Calculated properties

We ran DFT (PBE) on In<sub>2</sub>GaAlSb<sub>4</sub> (indium gallium aluminum antimonide) [P3m1] (remark: doubtful) and found that its DOS near E<sub>F</sub> (about ±0.4 eV) is 0.049 states/eV per atom. When Re<sub>2</sub>MoO<sub>9</sub> (rhenium molybdenum oxide) [Cmmm] is calculated with DFT (PBEsol), the DOS near E<sub>F</sub> (about ±0.4 eV) is 0.301 states/eV per atom. When Hf substituting for Nb (site 3 of 3) in TaNb3P4 [Pmm2] (under -1.2% of biaxial strain in the (010) plane ({100} on the underlying tetragonal axes), 1 in 12) is calculated with DFT (PBEsol) (remark: doubtful: the average over energy may be far from the value at the Fermi level itself, and can even change the other way), the DOS near E<sub>F</sub> (about ±0.4 eV) is 0.334 states/eV per atom. We ran DFT (PBEsol) on WMo [P2/m] and found that its DOS near E<sub>F</sub> (about ±0.4 eV) is 0.555 states/eV per atom. When the Mn-Bi compound MnBi [P6<sub>3</sub>/mmc] is calculated with revPBE, the DOS near E<sub>F</sub> (about ±0.4 eV) is 0.482 states/eV per atom, the spin polarization near E<sub>F</sub> is -5.64 % and the maximum spin magnetic moment on a single atom is 3.947 μ_B. As measured, MnBi (P63/mmc) has an ordered moment of 3.9 μB (for Mn, at 5 K, by neutron diffraction, on a single crystal). When Pt-site Ga in Ir-Pt compound IrPt<sub>4</sub> [I4/m] (25% Ga doping) is calculated with DFT (PBE), the DOS near E<sub>F</sub> (about ±0.4 eV) is 0.964 states/eV per atom. When Hf<sub>2</sub>Nb<sub>4</sub>B<sub>3</sub>C<sub>2</sub> [C2] is calculated with r2SCAN meta-GGA, the DOS near E<sub>F</sub> (about ±0.4 eV) is 0.337 states/eV per atom. We ran RPBE on Ir-site Ag in Ti<sub>3</sub>IrSi<sub>4</sub> (titanium iridium silicide) [Pm] (1 out of 4) and found that its DOS near E<sub>F</sub> (about ±0.4 eV) is 0.539 states/eV per atom. We ran DFT (PBEsol) on a substitutional Co impurity in Ni [Fm-3m] (1 out of 27) and found that its DOS near E<sub>F</sub> (about ±0.4 eV) is 1.467 states/eV per atom, its spin polarization near E<sub>F</sub> is -67.14 % and its maximum spin magnetic moment on a single atom is 1.793 μ_B. When Sn-site In in a sheet of SnO (tin oxide) (25% In doping) is calculated with PBE+D3(BJ) (remark: doubtful), the DOS near E<sub>F</sub> (about ±0.4 eV) is 0.356 states/eV per atom. We ran r2SCAN meta-GGA on Ga-site Ge in Hf-Ga compound Hf<sub>5</sub>Ga<sub>3</sub> [P6<sub>3</sub>/mcm] (8.33% Ge doping) and found that its DOS near E<sub>F</sub> (about ±0.4 eV) is 0.601 states/eV per atom. We ran r2SCAN meta-GGA on Zn-site Ga in NiZnSe<sub>2</sub> (nickel zinc selenide) [R-3m] (-1.6% biaxial strain in the (0001) plane (cubic {111}), 1 in 7 substituted) and found that its DOS near E<sub>F</sub> (about ±0.4 eV) is 0.605 states/eV per atom. When the neutral Sb vacancy (next to 1 Al and 3 B) in BAlSb<sub>2</sub> [R3m] (28-atom supercell) is calculated with DFT-LDA, the DOS near E<sub>F</sub> (about ±0.4 eV) is 0.214 states/eV per atom. We ran PW91 on Zr<sub>2</sub>CSn MAX phase and found that its DOS near E<sub>F</sub> (about ±0.4 eV) is 0.398 states/eV per atom. When a neutral Al-on-Cd antisite in Al2Cd [I4/mmm] (27-atom cell) is calculated with DFT (PBE), the DOS near E<sub>F</sub> (about ±0.4 eV) is 0.398 states/eV per atom. When Al<sub>4</sub>Zr<sub>2</sub>C<sub>5</sub> (aluminum zirconium carbide) [R-3m] is calculated with DFT (PBE), the DOS near E<sub>F</sub> (about ±0.4 eV) is 0.149 states/eV per atom.